First-principles data

Q: What does DFT-HSE06 give for A15 V3Au in Pm-3n (remark: without LO-TO splitting)?
A: The top zone-centre optical mode is 273 cm-1.

Q: What does DFT-HSE06 give for tetragonal LaTiRh₂Zn in I4̄m2, no. 119 (remark: without LO-TO splitting)?
A: The top zone-centre optical mode is 249 cm-1.

Q: What does DFT-r2SCAN give for cubic Co₇Ag in Fm3̄m, no. 225 (remark: without LO-TO splitting)?
A: The top zone-centre optical mode is 309 cm-1.

Q: What does r²SCAN+D3(BJ)-ATM give for rhombohedral Ba₂CdTeO₆ in R3̄, no. 148 (remark: without LO-TO splitting)?
A: The top zone-centre optical mode is 734 cm-1.
Experiment gives Ba2CdTeO6 (Fm-3m) a highest zone-centre phonon of 745 cm⁻¹ (powder, Raman).

Task: estimate the DFT-r2SCAN result for triclinic ZnAl₂SeTe₃ in P1, no. 1 (remark: without LO-TO splitting).
Answer: top zone-centre optical mode 346 cm-1

Task: estimate the DFT-r2SCAN result for monoclinic WO3 in P21/c (at 5 GPa) (remark: without LO-TO splitting).
Answer: top zone-centre optical mode 1072 cm-1

Task: estimate the DFT-PBEsol result for orthorhombic V₃B₄ in Immm, no. 71 (under uniaxial strain of +1% in the [100] direction) (remark: without LO-TO splitting).
Answer: top zone-centre optical mode 916 cm-1

Q: What does HISS give for SiS2 in Pna21 (-0.75% biaxial strain in the (001) plane) (remark: without LO-TO splitting)?
A: The top zone-centre optical mode is 602 cm-1.
As measured, unstrained SiS2 (bulk chain structure of edge-sharing tetrahedra, Ibam) has a highest zone-centre phonon of 630 cm⁻¹ (Raman).

Q: What does DFT-r2SCAN give for rhombohedral ordered Ga₀.₅In₀.₅S in R3̄m, no. 166 (remark: without LO-TO splitting)?
A: The top zone-centre optical mode is 299 cm-1.

Task: estimate the DFT-r2SCAN result for orthorhombic MgB₂C₂ in Pnnm, no. 58 (external pressure of 5 GPa) (remark: without LO-TO splitting).
Answer: top zone-centre optical mode 1189 cm-1

Task: estimate the DFT-PBEsol result for RbAuC2 in P4/mmm (-4.5% uniaxial strain along [001]) (remark: without LO-TO splitting).
Answer: top zone-centre optical mode 2174 cm-1
Experiment gives unstrained RbAuC2 (P4/mmm) a highest zone-centre phonon of 1991 cm⁻¹ (powder, Raman).

Q: What does DFT-r2SCAN give for monoclinic ordered AlSb₀.₂₅P₀.₇₅ in P2₁, no. 4 (in the unit cell of Al₄SbAs₃) (remark: without LO-TO splitting)?
A: The top zone-centre optical mode is 406 cm-1.